We ran DFT (PBEsol) on AgCNS in Pnnm (+1.5% biaxial strain in the (001) plane) (remark: without LO-TO splitting) and found that its maximum zone-center phonon frequency (no LO-TO splitting) is 2147 cm-1. When unstrained AgCNS (C2/c) is measured, the highest zone-centre phonon is 2150 cm⁻¹ (powder, Raman).
When ordered AlP₀.₅As₀.₅ in Pmn2₁, No. 31 is calculated with PET-OMAD-S (machine-learned potential) (remark: without LO-TO splitting), the maximum zone-center phonon frequency (no LO-TO splitting) is 423 cm-1.
When AlGaInYN₄ in Pm, No. 6 is calculated with r2SCAN meta-GGA (remark: without LO-TO splitting), the maximum zone-center phonon frequency (no LO-TO splitting) is 723 cm-1.
We ran DFT (PBEsol) on Mg₂SnTl₂Te₄ in C2/m, No. 12 (remark: without LO-TO splitting) and found that its maximum zone-center phonon frequency (no LO-TO splitting) is 271 cm-1.
We ran optB88-vdW on SiTeH₂ in Cm, No. 8 (remark: without LO-TO splitting) and found that its maximum zone-center phonon frequency (no LO-TO splitting) is 4139 cm-1.
When CaK₂Cl₄ in C2/m, No. 12 (biaxial ε∥ = +1%, (010) plane) is calculated with r2SCAN meta-GGA (remark: without LO-TO splitting), the maximum zone-center phonon frequency (no LO-TO splitting) is 243 cm-1.
When r-BS in R-3m is calculated with rev-vdW-DF2 (remark: without LO-TO splitting), the maximum zone-center phonon frequency (no LO-TO splitting) is 1031 cm-1. When it is measured, the highest zone-centre phonon is 1041 cm⁻¹ (rhombohedral layered r-BS, powder, Raman scattering).
We ran SevenNet-0 (machine-learned potential) on Rb₂SeI₄ in I4/mmm, No. 139 (at the lattice parameters of K₂SeI₄) (remark: without LO-TO splitting) and found that its maximum zone-center phonon frequency (no LO-TO splitting) is 151 cm-1.
We ran SOGGA on ZnNiNa₂O₄ in P2/m, No. 10 (remark: without LO-TO splitting) and found that its maximum zone-center phonon frequency (no LO-TO splitting) is 534 cm-1.
We ran r2SCAN meta-GGA on RhPS in P2₁3, No. 198 (remark: without LO-TO splitting) and found that its maximum zone-center phonon frequency (no LO-TO splitting) is 467 cm-1.
When barium antimonate in P4/mmm, No. 123 (biaxial ε∥ = +1%, (001) plane) is calculated with HSE06 hybrid DFT (remark: without LO-TO splitting), the maximum zone-center phonon frequency (no LO-TO splitting) is 940 cm-1.
We ran EAM (force field) on AgTiZr in I4mm, No. 107 (+1% uniaxial strain parallel to [100]) (remark: without LO-TO splitting) and found that its maximum zone-center phonon frequency (no LO-TO splitting) is 222 cm-1.
We ran r2SCAN meta-GGA on AlCa₃N₃ in P4/mmm, No. 123 (uniaxial [001] strain of +2%, laterally clamped) (remark: without LO-TO splitting) and found that its maximum zone-center phonon frequency (no LO-TO splitting) is 966 cm-1.
When In₃Ni₂ in P3̄m1, No. 164 (biaxial ε∥ = -1%, (112̄0) plane) is calculated with DFT (PBEsol) (remark: without LO-TO splitting), the maximum zone-center phonon frequency (no LO-TO splitting) is 224 cm-1.
We ran DFT (PBEsol) on IrSr₂O₃ in Immm, No. 71 (at the lattice parameters of Ba₂IrO₃) (remark: without LO-TO splitting) and found that its maximum zone-center phonon frequency (no LO-TO splitting) is 728 cm-1.
We ran DFT (PBEsol) on Mg₅S₂SeTe₂ in R3m, No. 160 (remark: without LO-TO splitting) and found that its maximum zone-center phonon frequency (no LO-TO splitting) is 368 cm-1.